Computed values

When hexagonal MoP is calculated with PBEsol, the E_form is -0.76 eV/atom.
When the (010) facet of Al₅N₆Sc (#12) (film 4.4 angstroms in thickness) is calculated with SevenNet-0+D3(BJ) (machine-learned potential), the surface energy is 4.16 J m-2.
When Al₃BGaInP₆ (#8) is calculated with HSE06@PBE, the computed band-gap energy is 1.21 eV.
We ran PBEsol on a neutral Sb vacancy in rhombohedral Sb (#166) (biaxial ε_∥ = -2% on (0001), 32 atoms/cell) and found that its density of states within about 0.4 eV of the Fermi energy is 0.357 states/eV per atom.
We ran PBE+D3(BJ) on a sheet of WS2 (P63/mmc) (4 layers) and found that its conduction band minimum below the vacuum level is 4.02 eV. Measurements on WS2 (R3m) find an electron affinity of 3.62 eV (film, 1 layer, inverse photoemission with UPS).
When the neutral Cu interstitial in GeSi₂ (#44) (supercell of 30 atoms, under germanium-rich conditions) is calculated with PBE, the defect formation enthalpy ΔH_f is 1.51 eV.
We ran PBE on the (110) facet of Co₂FePd (#99) (film 5.6 angstroms in thickness) and found that its avg. NN distance r_NN is 2.450 Å, its film thickness t from the outermost nuclear positions is 3.997 Å and its closest atom–atom distance is 2.339 Å.
We ran GLLB-SC on CuPt-type GaInP₂ and found that its computed direct band gap is 1.226 eV. Experiment gives it a band gap of 1.8 eV (spontaneously ordered sample, approximate value).
When a neutral native Sn interstitial in CoCu₂S₄Sn (#121) (cell size N_atoms = 32) is calculated with LDA (remark: doubtful: the moment doesn't fit the electron count, so bands are partly filled on this k-mesh), the total magnetic moment per cell is 2.216 μ_B and the largest atomic spin magnetic moment is 1.559 μ_B.
When the (111) facet of L12 NbRu₃ (#221) (film 6.7 angstroms in thickness) is calculated with PBEsol (remark: doubtful: it includes the strain energy of another functional's geometry), the surface energy is 2.67 J m-2.
We ran WC on CrP₂V (#44) and found that its computed band-gap energy is 0.00 eV.
We ran LDA on a (11-20) film of C₂WZr (thickness: approx. 9 Å, indexing: ordered cell) and found that its vacuum work function is 3.68 eV.